Calculated properties

When In6GaN2As5 [#160] is calculated with DFT (PBEsol), the cell volume per atom is 23.7 Å³ per atom.

We ran DFT (r2SCAN) on Ga5NP4 [#160] and found that its E_form is -0.39 eV atom⁻¹.

When TaNb2SiC4 [#156] (at 4.5 GPa) is calculated with hybrid DFT (HSE06), the cell volume per atom is 12.8 Å³ per atom.

We ran optB88-vdW on LaPd5P [#123] and found that its cell volume per atom is 17.8 Å³ per atom.

When CsAg2Br3 [#71] is calculated with r²SCAN+D3(BJ)-ATM+SOC, the cell volume per atom is 31.8 Å³ per atom.

When Zn4S3Se [P-4m2] (at 4 GPa) is calculated with hybrid DFT (HSE06), the calculated E_gap is 3.15 eV.

When K2Li2PtO4 [#12] (+0.5% uniaxial strain along [001]) is calculated with hybrid DFT (HSE06), the cell volume per atom is 12.1 Å³ per atom.

When Ag2CdSiS4 [#31] (+2.4% biaxial strain in the (010) plane) is calculated with DFT (PBEsol), the calculated E_gap is 0.96 eV. Experimentally, unstrained Ag2CdSiS4 (Pmn21) has a band gap of 2.56 eV (powder, diffuse reflectance).

When LaIn2BiTe4 [P2/m] is calculated with SevenNet-l3i5 (machine-learned potential), the G_VRH is 9.95 GPa, the isotropic Young's modulus in the Voigt–Reuss–Hill (VRH) scheme is 25.72 GPa, the ν (Hill average) is 0.292, the longitudinal sound speed in the polycrystalline material is 2.355 km/s, the polycrystalline transverse sound velocity is 1.276 km/s and the Debye temperature derived from elastic moduli is 127.3 K.

When PtB2 (platinum diboride) [#59] is calculated with DFT (r2SCAN), the mean NN distance is 1.920 Å, the lattice constant a is 3.082 Å, the lattice parameter b is 4.808 Å, the cell length c is 4.042 Å and the mean distance d_avg of the 8 nearest atoms from the Pt site is 2.252 Å.

We ran WC on GaAl2P3 [#21] and found that its E_form is -0.53 eV atom⁻¹.

We ran HLE16 on Ba4SbSe2Br [#139] and found that its average high-frequency dielectric constant is 4.740 and its mean long-wavelength refractive index is 2.177.